DFT results

| Compound | Space group | System | Functional | Remark | Result | observed |
|---|---|---|---|---|---|---|
| InGa3S4 | P3m1 | - | PET-OMAD-S+D3(BJ) (machine-learned potential) | - | incompressibility 39 GPa | - |
| gallium(III) phosphide | R-3m | P = 8 GPa | DFT (LDA) | - | volume 18.2 A^3/atom | GaP (F-43m) at ambient pressure: volume 20.24 Å³/atom (diffraction) |
| CoNi3Cu2Sn2 | Pm | biaxially strained by +2.4% in the (010) plane | DFT (PBEsol) | - | density of electronic states g(E) within roughly 0.2 eV on either side of the Fermi level 0.742 states/eV per atom; spin polarization P close to the Fermi level -15.96 %; maximum local spin moment 0.496 μB; energy relative to the unstrained structure 10.96 meV per atom; mean in-plane normal stress in the tension-positive convention 5.439 GPa | - |
| TaNbVN3 | Pm | biaxially strained by -1.2% in the (100) plane | DFT (r2SCAN) | - | lattice parameter along the a axis 5.022 Å; lattice parameter b 2.859 Å; length of lattice vector c 8.333 Å; ρ_calc 10.18 g/cm3; average nearest-neighbour interatomic distance 2.145 Å; shortest Nb–X distance (X in the first shell) 2.154 Å | - |
| SnGeS4 | I-4 | +0.8% uniaxial strain along [100] | PBE0@PBE | - | computed band gap 3.78 eV | - |
| Ga5AlN6 | P3m1 | - | PET-MAD-S 1.6 (machine-learned potential) | - | volume 11.2 A^3/atom | - |
| LaFe2Ge2 | I4/mmm | - | DFT (PBEsol) | - | ρ_calc 7.904 g/cm3; average nearest-neighbour interatomic distance 2.496 Å; lattice parameter along the a axis 4.081 Å; length of lattice vector c 9.988 Å; mean distance between the iron site and the 4 closest atoms 2.318 Å | a = 4.11, c = 10.581 Å (CeAl2Ga2 type) |
| molybdenum(IV) sulfide | - | two-dimensional crystal, in the MoSe2 lattice | DFT (PBE) | - | computed smallest direct gap 1.268 eV | - |
| InSn | Pm-3m | - | PW91 | without LO-TO splitting | maximum zone-center phonon frequency (no LO-TO splitting) 81 cm⁻¹ | - |
| PtCoNi2B2 | Fmm2 | - | WC | - | total magnetic moment per atom 0.16 Bohr magnetons per atom | - |
| CdZnO2 | P3m1 | - | hybrid DFT (HSE06) | - | computed band gap 0.99 eV | - |
| ReMoO6 | Imma | P = 4.5 GPa | rev-vdW-DF2 | - | density of electronic states g(E) within roughly 0.4 eV on either side of the Fermi level 0.162 states/eV per atom | - |
| PtCoCuAl | P4mm | in the TiCoCuAl lattice | DFT (PBE) | - | average nearest-neighbour interatomic distance 2.530 Å; mean distance between the platinum site and the 13 closest atoms 2.755 Å | - |
| tin carbide | P6_3mc | -3% strain applied along the [1-100] axis | PET-OMat-S (machine-learned potential) | - | volume 16.1 A^3/atom | - |
| CdMnSSe | P3m1 | spins alternating (10-10) planes | DFT (PBE) | - | total magnetic moment per atom 0.00 Bohr magnetons per atom | - |
| TaNb3P4 | Pmm2 | biaxially strained by +2.4% in the (010) plane | DFT (PBEsol) | doubtful: the k-mesh, or the interpolation on it, may be too coarse | density of electronic states g(E) within roughly 0.2 eV on either side of the Fermi level 0.141 states/eV per atom | - |
| In2GaN3 | Cm | - | DFT (PBEsol) | - | lattice parameter along the a axis 12.61 Å; lattice parameter b 3.404 Å; length of lattice vector c 8.108 Å; ρ_calc 6.740 g/cm3; average nearest-neighbour interatomic distance 2.032 Å; cell angle beta (conventional cell) 104.8 deg | - |
| iron(II) chloride | P4_2/mnm | - | DFT (PBE) | not the ground state | volume 21.0 A^3/atom | FeCl2 (R-3m): volume 21.91 Å³/atom (diffraction) |
| NaLiNb2O6 | R3 | biaxially strained by +1.5% in the (11-20) plane | MACE-MPA-0 (machine-learned potential) | - | energy relative to the unstrained structure 2.857 meV per atom; mean in-plane normal stress in the tension-positive convention 2.459 GPa | - |
| RbCl | Pm-3m | +1% biaxial strain in the (110) plane | DFT (PBEsol) | without LO-TO splitting | maximum zone-center phonon frequency (no LO-TO splitting) 104 cm⁻¹ | RbCl (Fm-3m): highest zone-centre phonon 118 cm⁻¹ (film, far-infrared transmission) |
| body-centered cubic nickel | - | - | DFT (PBEsol) | - | density of electronic states g(E) within roughly 0.2 eV on either side of the Fermi level 1.815 states/eV per atom; mean magnitude of the group velocity on the Fermi surface 2.476 10⁵ m/s; spin polarization P close to the Fermi level -61.62 %; maximum local spin moment 0.551 μB; energy relative to fcc 104.1 meV per atom | Ni (Fm-3m): ordered moment 0.6 μB (for Ni, reduced to saturation at 0 K) |
| Ag4Bi | Ccce | P = 1 GPa | PW91 | - | computed band gap 0.00 eV | - |
| 15R-zinc(II) sulfide | - | +4.5% shear, axes [11-20] and [1-100] | DFT (PBEsol) | - | average nearest-neighbour interatomic distance 2.313 Å; shortest Zn–X distance (X in the first shell) 2.313 Å; first-shell Zn bond distance (max.) 2.330 Å | - |
| TaNbW2S8 | Pmm2 | biaxially strained by +1.5% in the (010) plane | PBE+D3(BJ) | - | density of electronic states g(E) within roughly 0.4 eV on either side of the Fermi level 0.407 states/eV per atom; energy relative to the unstrained structure 6.388 meV per atom; mean in-plane normal stress in the tension-positive convention 3.909 GPa | - |
| InGaO3 | Cm | - | DFT (PBE) | - | hole effective mass mh* harmonically averaged over directions 1.960 m₀ | - |
| CdHg2Te3 | C2 | +0.75% uniaxial strain along [100] | DFT (PBEsol) | - | hole effective mass mh* harmonically averaged over directions 0.537 m₀; energy relative to the unstrained structure 0.184 meV per atom; σ_uniaxial (tensile > 0) 0.251 GPa | - |
| Ta3VO10 | Pm | - | SevenNet-l3i5 (machine-learned potential) | - | volume 13.8 A^3/atom | - |
| MAX-phase Mo2GaC | - | biaxially strained by -2.4% in the (0001) plane | DFT (PBEsol) | - | density of electronic states g(E) within roughly 0.2 eV on either side of the Fermi level 0.547 states/eV per atom; mean in-plane normal stress in the tension-positive convention -5.486 GPa | - |
| Hf2MoRu3Si3 | Amm2 | - | DFT (r2SCAN) | - | volume 14.9 A^3/atom | - |
| Zr3Ag4Ge2 | P-62m | - | PET-OMat-S (machine-learned potential) | - | volume 18.9 A^3/atom | - |
| CuAlSn | I4mm | - | DFT (PBEsol) | - | computed band gap 0.00 eV | - |
| PbVCO | P3m1 | - | rev-vdW-DF2 | - | electronic DOS g(EF) 0.209 states/eV per atom; mean magnitude of the group velocity on the Fermi surface 5.246 10⁵ m/s | - |